Calculated properties

Within GGA-PBE, orthorhombic Ti₂WRu₃ [Cmmm] is found to have a V/N of 14.8 A^3/atom. tetragonal Au₄BN₂Cl [P4/mmm] was studied in GGA-PBEsol, where its N(E) within ~0.2 eV of EF equals 0.188 states/eV per atom. perovskite BaZrS₃ [Pnma] (under biaxial strain of +1.5% in the (010) plane) was studied in GGA-PBEsol, where its V/N equals 25.0 A^3/atom. Within GGA-PBEsol, lacunar spinel Mo₄GaSe₈ (remark: doubtful) is found to have a N(E) within ~0.4 eV of EF of 0.378 states/eV per atom and a spin polarization P close to the Fermi level of -20.05 %. Within HSE, a sheet of In2TeSe (+3% biaxial strain in its plane) is found to have a calculated Eg of 1.70 eV. Na2CoGeO4 [Pmn21] (-2% biaxial strain in the (100) plane) was studied in SevenNet-l3i5 (machine-learned potential), where its V/N equals 13.5 A^3/atom. Experiment gives unstrained Na2CoGeO4 (Pc) a volume of 13.38 Å³/atom (diffraction). trigonal Hf₂SnO₆ [P3̄m1] was studied in GW (G0W0@PBE), where its calculated Eg^dir equals 4.446 eV. cubic perovskite BaTiO₃ was studied in HSE, where its calculated Eg equals 3.08 eV. In experiments on BaTiO3 (Pm-3m), the band gap is 3.41 eV (thermal gap from high-temperature equilibrium conductivity (above 600 C), conductivity minimum vs PO2). Within rigid-ion Morse (force field), orthorhombic ordered Mg₀.₂₅Zn₀.₇₅O [Amm2] (uniaxial [010] strain of -1.2%) is found to have a V/N of 11.7 A^3/atom. cubic BaHfMoO₆ [F4̄3m] was studied in PBE0@PBE, where its calculated Eg equals 3.78 eV. cubic Fe₂RuCd [Fm3̄m] was studied in DFT-LDA, where its net spin moment equals 1.53 μB/atom. rokühnite (H₄FeO₂Cl₂) was studied in revTPSS, where its net spin moment equals 0.44 μB/atom. Experimentally, H4FeO2Cl2 (C2/m) has a saturation moment per atom of 0.4722 μB (in a saturating field, 4 K, static-field magnetization). Within SevenNet-l3i5+D3(BJ) (machine-learned potential), monoclinic Mo₄S₄SeTe₃ [Cm] (under biaxial strain of +1.6% in the (100) plane) is found to have a V/N of 20.4 A^3/atom. trigonal MgSiN₂ [P3m1] was studied in r²SCAN (remark: without LO-TO splitting), where its highest optical phonon frequency at Γ equals 1058 cm^-1. Experimentally, MgSiN2 (wurtzite-derived orthorhombic, Pna21) has a highest zone-centre phonon of 1026 cm⁻¹ (powder, Raman). tetragonal ordered GaP₀.₅Sb₀.₅ [P4̄m2] was studied in GW (G0W0@PBE), where its calculated Eg^dir equals 0.607 eV. Within MACE-MPA-0 (machine-learned potential), tetragonal In₂GaAlSb₄ [P4̄m2] (under biaxial strain of +2.4% in the (001) plane) is found to have a strain energy Es of 6.109 meV atom⁻¹ and a mean in-plane normal stress in the tension-positive convention of 1.217 GPa. monoclinic Cd₂Hg₂STe₃ [Pm] (under biaxial strain of -2.4% in the (100) plane) was studied in PBE+D3(BJ), where its V/N equals 31.9 A^3/atom. Within rSCAN, an ultrathin sheet of GaTeCl (remark: doubtful: it includes the strain energy of another functional's geometry) is found to have a ΔEf of -0.84 eV/atom. Within rigid-ion Morse (force field), 2H-CuAlO2 [P63/mmc] (-3% uniaxial strain along [0001]) is found to have a strain energy Es of 23.14 meV atom⁻¹ and an axial stress under uniaxial loading (tensile positive) of -25.95 GPa. cubic Cs₂NaYF₆ [Fm3̄m] (fixed Cs₂NaBiF₆ cell) was studied in GGA-PBE, where its Voigt-Reuss-Hill Poisson ratio ν_VRH equals 0.267, its longitudinal wave velocity of the polycrystalline aggregate equals 3.206 km/s, its aggregate shear-wave velocity VS equals 1.809 km/s and its θD from the mean sound velocity equals 219.3 K. Pb2HgS3 [P-3m1] was studied in PET-MAD-S 1.6 (machine-learned potential), where its ΔEf equals -0.49 eV/atom. monoclinic ordered TiGe₀.₂₅Si₁.₇₅ [C2] (+2.4% shear, axes [001] and [010]) was studied in GGA-PBE, where its N(E) within ~0.4 eV of EF equals 0.369 states/eV per atom, its strain energy Es equals 1.705 meV atom⁻¹ and its shear stress component equals 1.616 GPa. Within GLLB-SC, monoclinic YAl₂N₃ [Cm] is found to have an average electron effective mass of 0.30 m_e. Within DFT-LDA, orthorhombic W₂TeO₉ [Cmmm] (uniaxial [100] strain of -3.6%) is found to have a calculated Eg^dir of 1.285 eV.